Computed values

MgZrRuGa [F-43m], (110) surface, 4.5 Å film; PBE; density of electronic states g(E) within roughly 0.2 eV on either side of the Fermi level 1.283 states/eV per atom
D019 Zr3Al(0001) surface, 5.0 Å film; AM05; density of electronic states g(E) within roughly 0.2 eV on either side of the Fermi level 1.850 states/eV per atom
W3Mo2, (100) film, about 13 Å thick ({211} on the underlying cubic axes), with Ta for the outermost W; PBE+SOC; density of electronic states g(E) within roughly 0.2 eV on either side of the Fermi level 0.719 states/eV per atom
NbCd3, (111) slab, about 12 Å thick; r2SCAN; density of electronic states g(E) within roughly 0.2 eV on either side of the Fermi level 0.976 states/eV per atom
ordered Hf0.5Zr0.5Si(010) surface [Pmc21], 5.3 Å film; PBE; density of electronic states g(E) within roughly 0.2 eV on either side of the Fermi level 1.050 states/eV per atom
orthorhombic MoGe2(100) surface, 12.6 Å film; PBE; density of electronic states g(E) within roughly 0.2 eV on either side of the Fermi level 0.471 states/eV per atom
WMoSi4, (100) film, about 8 Å thick ({001} on the underlying tetragonal axes), with As for the outermost Si; PW91; density of electronic states g(E) within roughly 0.2 eV on either side of the Fermi level 0.698 states/eV per atom
rocksalt HfN(001) surface, 6.8 Å film; WC; density of electronic states g(E) within roughly 0.2 eV on either side of the Fermi level 0.327 states/eV per atom
L10 NiFe; PBEsol; density of electronic states g(E) within roughly 0.2 eV on either side of the Fermi level 0.642 states/eV per atom; mean Fermi speed 4.632 10⁵ m/s; spin polarization near the Fermi level -42.68 %; maximum spin magnetic moment on a single atom 2.647 μ_B; vs expt.: NiFe (alloy, Fm-3m): ordered moment = 2.6 μB (for Fe, neutron diffuse scattering)
Ti4NbN5(100) surface [I4/m], 10.2 Å film; PBE; density of electronic states g(E) within roughly 0.2 eV on either side of the Fermi level 0.432 states/eV per atom
HfTaSe4 [P2/m]; LDA; density of electronic states g(E) within roughly 0.2 eV on either side of the Fermi level 0.356 states/eV per atom
bcc Ta(110) surface, 11.6 Å film; BLYP; density of electronic states g(E) within roughly 0.2 eV on either side of the Fermi level 1.456 states/eV per atom
ordered Hf0.5Zr0.5N(11-20) surface [P-6m2], 6.3 Å film; r2SCAN; density of electronic states g(E) within roughly 0.2 eV on either side of the Fermi level 0.455 states/eV per atom
AuGaS2 [R3m]; PBEsol+D3(BJ); density of electronic states g(E) within roughly 0.2 eV on either side of the Fermi level 0.228 states/eV per atom
HfSTe [P3m1]; LDA (VWN); density of electronic states g(E) within roughly 0.2 eV on either side of the Fermi level 0.243 states/eV per atom; mean Fermi speed 4.012 10⁵ m/s
FeCoB(110) surface [Fmmm], 7.1 Å film; PBE; density of electronic states g(E) within roughly 0.2 eV on either side of the Fermi level 0.733 states/eV per atom; spin polarization near the Fermi level -35.57 %; maximum spin magnetic moment on a single atom 2.902 μ_B
NbPt2(001) surface [Immm], 12.7 Å film; PBEsol; density of electronic states g(E) within roughly 0.2 eV on either side of the Fermi level 0.883 states/eV per atom
HfTiSe2Te2 [P2/m]; PBE (remark: doubtful: the k-mesh, or the interpolation on it, may be too coarse); density of electronic states g(E) within roughly 0.2 eV on either side of the Fermi level 0.310 states/eV per atom
IrPtSi2(001) surface [P21/m], 18.3 Å film; optB86b-vdW; density of electronic states g(E) within roughly 0.2 eV on either side of the Fermi level 0.240 states/eV per atom
MnSe(001) surface [Fm-3m], 13.1 Å film; PBEsol (remark: not the ground state); density of electronic states g(E) within roughly 0.2 eV on either side of the Fermi level 0.628 states/eV per atom; spin polarization near the Fermi level -16.47 %; maximum spin magnetic moment on a single atom 3.979 μ_B
RhCuAl4(100) surface [I422], 9.0 Å film; PBE (remark: doubtful); density of electronic states g(E) within roughly 0.2 eV on either side of the Fermi level 0.396 states/eV per atom
TiCu [P4/mmm]; LDA; density of electronic states g(E) within roughly 0.2 eV on either side of the Fermi level 1.039 states/eV per atom; mean Fermi speed 4.261 10⁵ m/s
CdPb(11-20) surface [P-6m2], 6.8 Å film; PBEsol (remark: doubtful); density of electronic states g(E) within roughly 0.2 eV on either side of the Fermi level 0.348 states/eV per atom
Zr5C2N3 [C2/m], (100) surface, 3.6 Å film; PBEsol; density of electronic states g(E) within roughly 0.2 eV on either side of the Fermi level 0.372 states/eV per atom
α-Ti(0001) surface, 11.3 Å film; LDA; density of electronic states g(E) within roughly 0.2 eV on either side of the Fermi level 1.360 states/eV per atom
AgRu [P-6m2]; PBEsol; density of electronic states g(E) within roughly 0.2 eV on either side of the Fermi level 1.387 states/eV per atom; mean Fermi speed 3.421 10⁵ m/s
Cu3Sn [P63/mmc]; PBEsol+D3; density of electronic states g(E) within roughly 0.2 eV on either side of the Fermi level 0.267 states/eV per atom
trigonal GeSb2Te4(10-11) surface, 11.2 Å film; PBE; density of electronic states g(E) within roughly 0.2 eV on either side of the Fermi level 0.415 states/eV per atom
Al3Ag [Pm-3m], (111) surface, 9.4 Å film; RPBE (remark: doubtful); density of electronic states g(E) within roughly 0.2 eV on either side of the Fermi level 0.352 states/eV per atom
ScPdZnAl [F-43m], (110) surface, 4.5 Å film; LDA; density of electronic states g(E) within roughly 0.2 eV on either side of the Fermi level 0.656 states/eV per atom
L11 PtCu [R-3m]; PBE; density of electronic states g(E) within roughly 0.2 eV on either side of the Fermi level 0.437 states/eV per atom; mean Fermi speed 7.243 10⁵ m/s
beta-LiPb(110) surface, 17.6 Å film; PBE+SOC (remark: doubtful); density of electronic states g(E) within roughly 0.2 eV on either side of the Fermi level 0.362 states/eV per atom